DFT results

TaNbRu2Co2 (space group Imm2) (-1% uniaxial strain along [010]) was studied in MACE-MPA-0 (machine-learned potential), where its energy relative to the unstrained cell equals 1.043 meV/atom and its uniaxial stress, positive in tension equals -2.316 GPa.

Within GLLB-SC, Ca4NSbBr2 (space group I-4m2) (at p = 4 GPa) is found to have a calculated smallest direct gap of 2.999 eV.

Li3AgAuH5 (space group Imm2) was studied in PBE+D3(BJ), where its formation energy equals -0.15 eV/atom.

NbMo3N4 (space group P-6m2) (P-6m2 order with 12% unlike pairs) was studied in PBE, where its volume equals 10.3 Å³/atom.

MgZn5O6 (space group P3m1) (under biaxial strain of -1% in the (0001) plane) was studied in PET-OMat-S+D3(BJ) (machine-learned potential), where its volume equals 12.0 Å³/atom.

MgSnSi2O7 (space group C2) was studied in PBE, where its shortest distance from O to its first shell of neighbours equals 1.621 Å and its longest distance from O to its first shell of neighbours equals 1.655 Å.

Within PBEsol, cubic perovskite RbMgF3 (space group Pm-3m) is found to have a lowest optical phonon at the zone centre (negative if imaginary) of 143.2 cm⁻¹, a mean electronic relative permittivity of 2.254, a long-wavelength refractive index (mean over directions) of 1.501 and a birefringence (extraordinary less ordinary index) of 0.000.

Y2NbTe2S (space group P-3m1) was studied in PBE, where its formation energy equals -0.99 eV/atom.

Within PBE, ordered SnS0.5Se1.5 (space group P-6m2) (keeping the W2SSe3 lattice) (remark: doubtful) is found to have a density of states within about 0.4 eV of the Fermi level of 0.590 states/eV per atom.

Within PBEsol, ScInB2O6 (space group R-3) is found to have a lattice constant a of 4.813 Å, a lattice constant c of 15.31 Å, a density of 4.499 g/cm³, a mean distance to the nearest neighbour of 1.536 Å, a shortest distance from In to its first shell of neighbours of 2.179 Å and a longest distance from In to its first shell of neighbours of 2.179 Å.

Within PBE, Rb5CuSe3 (space group P-62m) (under biaxial strain of +2% in the (11-20) plane) is found to have a lattice constant a of 9.206 Å, a lattice constant c of 5.293 Å, a density of 3.169 g/cm³, a mean distance to the nearest neighbour of 3.008 Å, a shortest distance from Rb to its first shell of neighbours of 3.355 Å and a longest distance from Rb to its first shell of neighbours of 3.599 Å.

TaVS5 (space group Pm) (at 10 GPa) was studied in PBE, where its density of states within about 0.2 eV of the Fermi level equals 0.520 states/eV per atom.

Within PBE+U, CuFeW2O8 (space group C2/c) is found to have a largest spin moment on one atom of 3.800 μB.

Within PET-OMat-S (machine-learned potential), Ga5SbP6 (space group P3m1) is found to have a formation energy of -0.25 eV/atom.

YScInN3 (space group P3m1) (under biaxial strain of +3% in the (0001) plane) was studied in PBE, where its volume equals 13.6 Å³/atom.

TiTaC2 (space group R-3m) (keeping the ZrTaC2 lattice) was studied in PBE, where its density of states within about 0.2 eV of the Fermi level equals 0.350 states/eV per atom and its mean Fermi velocity equals 5.951 10⁵ m/s.

Within PET-OMAD-S (machine-learned potential), Mg4SnN4 (space group P-43m) is found to have a shear modulus (Hill average) of 76.08 GPa, a Young's modulus (Hill average) of 187.4 GPa, an elastic constant C11 of 227.4 GPa, an elastic constant C12 of 60.82 GPa, an elastic constant C44 of 71.61 GPa and a Poisson's ratio (Hill average) of 0.232.

C40 VSi2 (space group P6_422) (under biaxial strain of -1.5% in the (10-10) plane) was studied in LDA, where its volume equals 11.9 Å³/atom. As measured, unstrained VSi2 (P6422) has a volume of 12.82 Å³/atom (diffraction).

KRbCu2O3 (space group R-3m) (keeping the KRbSn2O3 lattice) was studied in LDA, where its density of states within about 0.2 eV of the Fermi level equals 0.507 states/eV per atom.

Within PET-OMat-S (machine-learned potential), Li7Mn4CoO12 (space group C2) (under biaxial strain of -1% in the (001) plane) (remark: not the ground state) is found to have an energy relative to the unstrained cell of 1.781 meV/atom and a mean in-plane stress, positive in tension of -3.279 GPa.

Within PBE, a sheet of GeSb2Te4 (-1% biaxial strain in its plane) is found to have an energy relative to the unstrained cell of 1.847 meV/atom and a mean in-plane stress, positive in tension of -1.158 N/m.

ordered Sn0.5Ge0.25Si0.25N (space group Pmc2_1) was studied in PBEsol, where its electron effective mass equals 0.29 m_e.

Within PW91, RhNiAl2 (space group P4/mmm) (uniaxial strain ∥ [001]: +2.4%) is found to have a density of states within about 0.2 eV of the Fermi level of 0.422 states/eV per atom, a mean Fermi velocity of 4.748 10⁵ m/s, an energy relative to the unstrained cell of 2.556 meV/atom and a uniaxial stress, positive in tension of 2.662 GPa.

Within PBE+D3(BJ), In3GaTeSe3 (space group P3m1) (+1% uniaxial strain along [11-20]) is found to have a lattice constant a of 4.047 Å, a lattice constant c of 16.50 Å, a density of 5.491 g/cm³, a mean distance to the nearest neighbour of 2.653 Å, a shortest distance from In to its first shell of neighbours of 2.619 Å and a longest distance from In to its first shell of neighbours of 2.792 Å.